crystal	symmetry	system	method	remark	result	experiment
BaSn3S4	Pm	-	HSE06	-	calculated band-gap energy 1.26 eV	-
Ho3AlC3	Pnma	-	r2SCAN	-	density 8.66 g cm⁻³; signed distance to the hull of all other phases (positive above) 75 meV atom⁻¹	-
hexagonal C$_{6}$O$_{3}$N$_{6}$	P6$_{3}$/m, hexagonal	-	r²SCAN+D4	-	formation enthalpy -0.18 eV per atom	-
cubic ErCrF$_{6}$	Fm$\bar{3}$m, cubic	-	r2SCAN	-	formation enthalpy -3.78 eV per atom	-
orthorhombic SrV$_{3}$O$_{7}$	Pmmn, orthorhombic	-	r²SCANh	-	calculated band-gap energy 3.01 eV	-
tetragonal Zr$_{4}$TaN$_{4}$	I4/m, tetragonal	-	r2SCAN	-	mean atomic volume 12.9 Å3/atom	-
Ruddlesden-Popper Ba2SnO4	I4/mmm	-	r²SCAN+rVV10	-	formation enthalpy -2.70 eV per atom	-
orthorhombic BaPt$_{5}$Ge$_{2}$(110)	Immm, orthorhombic	-	r2SCAN	-	vacuum work function 3.62 eV	-
Mn2YB6	Immm	-	r2SCAN	-	max. atomic moment 1.94 μ_B; magnetization 0.00 T; magnitude of the spin polarisation of the Fermi-level density of states 0.00 %; lowest energy among non-FM spin configurations, referenced to FM -134 meV per magnetic atom	-
hexagonal Ba$_{3}$Ti$_{3}$O$_{6}$(BO$_{3}$)$_{2}$(0001)	P$\bar{6}$2m, hexagonal	-	r2SCAN	-	valence band maximum below the vacuum level 4.66 eV	-
trigonal ZrTeSe	P3m1, trigonal	-	r²SCAN+rVV10	-	formation enthalpy -1.31 eV per atom	-
monoclinic Hf$_{2}$CoAs	P2$_{1}$/m, monoclinic	-	r2SCAN	-	max. atomic moment 0.78 μ_B; magnetization 0.00 T; magnitude of the spin polarisation of the Fermi-level density of states 0.00 %; lowest energy among non-FM spin configurations, referenced to FM -10 meV per magnetic atom	-
cubic Ti$_{6}$PtSb	Pm$\bar{3}$, cubic	-	r2SCAN	-	formation enthalpy -0.56 eV per atom	-
triclinic Li$_{2}$C$_{6}$H$_{4}$O$_{8}$S$_{2}$·4H$_{2}$O	P$\bar{1}$, triclinic	-	r²SCAN+rVV10	-	compression modulus 30 GPa	-
half-Heusler ZrIrSb	-	-	HSE06	-	calculated band-gap energy 2.08 eV	optical gap 1.9 eV (diffuse reflectance)
monoclinic ZnAs$_{2}$	-	-	r2SCAN	-	formation enthalpy -0.22 eV per atom	formation enthalpy -7.6 kcal/mol (298 K)
rock-salt ScAs	Fm-3m	-	r²SCAN+rVV10	-	density 4.90 g cm⁻³; signed distance to the hull of all other phases (positive above) -405 meV atom⁻¹; atomisation energy per atom 5.25 eV per atom; DOS(E$_{F}$) 0.11 per eV per atom	cohesive energy 4.9 eV per atom (heats of formation)
triclinic LaBi$_{3}$Ni$_{4}$O$_{12}$	P1, triclinic	-	r²SCANh	-	mean atomic volume 11.3 Å3/atom	-
tetragonal Ti$_{2}$CuSb$_{3}$	P$\bar{4}$m2, tetragonal	-	r2SCAN	the magnetic order is undecided	total magnetic moment per atom 0.07 μ_B/atom	-
hexagonal Sc$_{6}$MnAs$_{2}$	P$\bar{6}$2m, hexagonal	-	r2SCAN	-	exothermicity of the H$_{2}$ uptake reaction 2.17 eV per molecule; first-step H$_{2}$ uptake by mass 1.06 %	-
orthorhombic Cu$_{3}$Cr$_{4}$Te$_{8}$	Imm2, orthorhombic	-	r2SCAN	-	formation enthalpy -0.36 eV per atom	-
MgNi4As2	P42/mnm	-	r2SCAN	-	density 7.30 g cm⁻³; signed distance to the hull of all other phases (positive above) 11 meV atom⁻¹; atomisation energy per atom 4.05 eV per atom; DOS(E$_{F}$) 0.50 per eV per atom	-
V2O(PO4)	I41/amd	-	r2SCAN	-	mean atomic volume 11.2 Å3/atom	-
Pt2Si3	P63/mmc	(20-21) surface	r2SCAN	-	surface energy 1.22 J/m2	-
tetragonal Ca$_{8}$As$_{5}$Br	I$\bar{4}$, tetragonal	-	r2SCAN	-	compression modulus 44 GPa	-
rocksalt ZrN	Fm$\bar{3}$m, cubic	-	PBEsol	-	compression modulus 271 GPa	bulk modulus 249 GPa (cubic rocksalt)
hexagonal YGa$_{2}$(10$\bar{1}$2)	P6/mmm, hexagonal	-	r2SCAN	-	surface energy 1.39 J/m2	-
alpha-Cu3V2O8	P-1	-	r²SCAN+rVV10	-	formation enthalpy -1.74 eV per atom	-
tetragonal In$_{2}$GeTe	I$\bar{4}$2d, tetragonal	-	HSE06	-	calculated minimum direct energy gap 0.39 eV; density 5.45 g cm⁻³; signed distance to the hull of all other phases (positive above) 10 meV atom⁻¹	-
rhombohedral Cs$_{3}$Ag$_{3}$As$_{2}$	R$\bar{3}$m, rhombohedral	-	r2SCAN	-	mean atomic volume 33.4 Å3/atom	-
orthorhombic NiSeO$_{4}$	Cmcm, orthorhombic	-	r²SCAN+DMFT at 600 K, paramagnetic	-	largest equal-time local moment ⟨m_z²⟩^(1/2) from dynamical mean-field theory (DMFT) 1.91 μ_B; largest PM-state long-lived site magnetic moment along one axis calculated with DMFT 1.88 μ_B; E$_{g}$ (DMFT, paramagnetic) 4.47 eV	-
cubic Ho$_{4}$PdGa$_{12}$	Im$\bar{3}$m, cubic	-	r2SCAN	4f moments left out	total magnetic moment per atom 0.00 μ_B/atom	-